Task: estimate the r2SCAN+U result for tetragonal Sr2CoFeO6 in I4/mmm.
Answer: volume 11.4 Å³/atom

Task: estimate the r2SCAN+U result for delafossite AgCrO2 in R-3m.
Answer: volume 12.0 Å³/atom
In the lab, it shows a volume of 11.90 Å³/atom (diffraction).

Q: What does DFT-r2SCAN give for cubic LiVRhGa in F-43m?
A: The volume is 13.0 Å³/atom.

Task: estimate the DFT-r2SCAN result for hexagonal Ni7Ge4 in P-6m2.
Answer: volume 12.1 Å³/atom